Calculated properties

CdGeCl6, sheet | GGA-PBE (remark: without LO-TO splitting) | maximum zone-center phonon frequency (no LO-TO splitting) 322 1/cm
GeSi7C8 in P3m1, trigonal | GGA-PBE | formation energy from the elements -0.18 eV per atom
beta-Ga2O3 in C2/m | HSE06@PBE | calculated direct band gap 3.675 eV; vs measured: smallest direct gap 4.9 eV (β, ARPES)
MnP-type platinum silicide | GGA-PBE (remark: doubtful: it includes the strain energy of another functional's geometry) | formation energy from the elements -0.63 eV per atom; vs measured: formation enthalpy -120 kJ/mol, or -0.62 eV/atom (298.15 K)
HfTiCN in P4/mmm, tetragonal, (001) biaxial strain, ε = -2% | PET-MAD-S 1.6 (machine-learned potential) | strain energy 18.16 meV atom⁻¹ | average of the two in-plane principal stresses (tension taken as positive) -13.99 GPa
MoHfN2 in P-3m1, trigonal, (0001) biaxial strain, ε = +2% | PW91 | calculated Eg 0.00 eV
FeBNP in P-6m2, hexagonal | rev-vdW-DF2 (remark: not the ground state) | a 3.152 Å | lattice parameter c 5.455 Å | density ρ 3.949 g/cc | mean distance to the closest neighbouring atom 1.820 Å
cobalt ferrite (CoFe2O4) in Fd-3m, cubic, 5 GPa | GGA-PBEsol | V/N 9.1 Å³/atom
TaWNbSi6 in Fmm2, orthorhombic | revTPSS | DOS near EF (about ±0.2 eV) 0.260 states/eV per atom
In2NP in P3m1, trigonal | GGA-PBE | Hill-averaged shear modulus GH 30.32 GPa | isotropic Young's modulus in the Voigt–Reuss–Hill (VRH) scheme 80.33 GPa | stiffness matrix element C11 112.9 GPa | stiffness matrix element C12 58.95 GPa | stiffness matrix element C13 48.40 GPa | stiffness matrix element C33 153.9 GPa
CoPbBO4 in Pnma, orthorhombic | PBE+U | V/N 11.6 Å³/atom
Sn2Ag2Ni3Pd in Pm, monoclinic, (010) biaxial strain, ε = +1.5% | revPBE | DOS near EF (about ±0.2 eV) 0.628 states/eV per atom | strain energy 3.049 meV atom⁻¹ | average of the two in-plane principal stresses (tension taken as positive) 2.010 GPa
fluorite-type lutetium dihydride in Fm-3m, cubic | GGA-PBEsol | bulk modulus K 98 GPa
In4C2Ge in R3m, at 4 GPa | DFT-LDA | V/N 18.4 Å³/atom
Nb4C3 in R3m, rhombohedral | MACE-MPA-0 (machine-learned potential) | V/N 12.6 Å³/atom
CuCoRu2 in Pmmm, orthorhombic, (001) biaxial strain, ε = +1.5% | GGA-PBEsol (remark: doubtful) | a 2.603 Å | b-axis lattice constant 3.728 Å | lattice parameter c 5.053 Å | density ρ 10.99 g/cc | mean distance to the closest neighbouring atom 2.505 Å | minimum first-shell distance around Co 2.527 Å